Simulation summary

MgZn3S4 (space group Pmm2) | PBE | density 3.463 g/cm³ | average nearest-neighbour interatomic distance 2.371 Å | a-axis length 3.893 Å | b-axis lattice constant 7.797 Å | cell length c 5.508 Å | mean bond length between the S site and its 4 nearest neighbours 2.386 Å
TiPtPd₂Si₄ (space group Pm), shear strain of +4.5% between the [010] and [001] directions | PBE | average nearest-neighbour interatomic distance 2.485 Å | minimum first-shell coordination distance d_min of Si 2.465 Å | maximum distance from Si to its first-shell neighbors 2.797 Å
GaN (space group P6₃/mmc) | r2SCAN+rVV10 | hole eff. mass (directional harmonic avg.) 1.602 m₀; vs observed: GaN (P63mc): hole mass 0.6 m_e (300 K)
Pb₂HfTiO₆ (space group P4mm), -2% equibiaxial strain in (001) | PBEsol | a-axis length 5.511 Å | cell length c 4.341 Å | density 9.278 g/cm³ | average nearest-neighbour interatomic distance 2.023 Å | minimum first-shell coordination distance d_min of Ti 1.756 Å | maximum distance from Ti to its first-shell neighbors 1.938 Å
Al₂Ge₂O₅ (space group P-3m1) | rev-vdW-DF2 | calculated energy band gap 0.0 eV
RuTaO₄ (space group Cmmm), pressure: 5 GPa | PBEsol | DOS near E_F (about ±0.2 eV) 0.609 states/eV per atom | max. atomic spin moment m_s 0.000 μ_B
19H-SiC (space group P3m1) | PET-OMAD-S (machine-learned potential) | E_form -0.3 eV atom⁻¹; vs observed: SiC (β, cubic, F-43m): formation enthalpy -65.3 kJ/mol, or -0.338 eV/atom (298 K)
CdMgAuSn (space group F-43m) | PET-MAD-S 1.6 (machine-learned potential) (remark: without LO-TO splitting) | highest-frequency Γ mode without LO–TO splitting 146 cm⁻¹
Ge₂Au₂Te₅ (space group P-3m1) | MACE-MPA-0 (machine-learned potential) (remark: doubtful: it includes the strain energy of another functional's geometry) | E_form -0.1 eV atom⁻¹
TaTiRu2 (space group P4/mmm) | MACE-MPA-0 (machine-learned potential) (remark: without LO-TO splitting) | highest-frequency Γ mode without LO–TO splitting 269 cm⁻¹
TiMoNi₄ (space group F-43m) | PET-OMat-S (machine-learned potential) | V/N 12 Å³ per atom
Fe₄CoPt₃ (space group I4/mmm) | r2SCAN | DOS near E_F (about ±0.2 eV) 0.840 states/eV per atom | spin polarization near the Fermi level -64.66 % | max. atomic spin moment m_s 3.168 μ_B
Cs₂HfCl₃I₃ (space group R3m) | HSE06@PBE | calculated minimum vertical band gap 3.858 eV
SbTaO4 (space group I-4m2) | SevenNet-0 (machine-learned potential) | V/N 16 Å³ per atom; vs observed: SbTaO4 (Pnna): volume 13.37 Å³/atom (diffraction)
NdCoB₂ (space group Pmn2₁) | PBE | magnetization M 0.9 Bohr magnetons per atom
IrPt₃Si₄ (space group Pm) | PBEsol | a-axis length 5.476 Å | b-axis lattice constant 3.586 Å | cell length c 5.949 Å | density 12.64 g/cm³ | average nearest-neighbour interatomic distance 2.407 Å | β angle of the conventional unit cell 90.33 degrees
W2S3Se, sheet, +3% biaxial strain in its plane | PET-OMat-S (machine-learned potential) | strain energy 25.36 meV atom⁻¹ | average in-plane stress (tensile positive) 4.304 N/m
HfZrSi2O8 (space group I-4m2) | WC | E_form -3.3 eV atom⁻¹
BaSrHf₂O₆ (space group P4/mmm) | PET-MAD-S 1.6 (machine-learned potential) | V/N 14 Å³ per atom
wurtzite AlN (space group P6₃mc), +2% strain applied along the [11-20] axis | PBEsol | m_e* 0.29 m₀
cubic BaTiO₃, -0.75% equibiaxial strain in (110) | rigid-ion Morse (force field) | strain energy 1.590 meV atom⁻¹ | ⟨σ_∥⟩ (tension positive) -2.678 GPa
TaNbN₂ (space group P3m1), pressure: 10 GPa | PET-OMat-S (machine-learned potential) | V/N 13 Å³ per atom
MgSnN2 (space group I-42d) | PBEsol (remark: doubtful) | static k value 10
GeSi₂O₆ (space group C222) | r2SCAN | calculated energy band gap 5.4 eV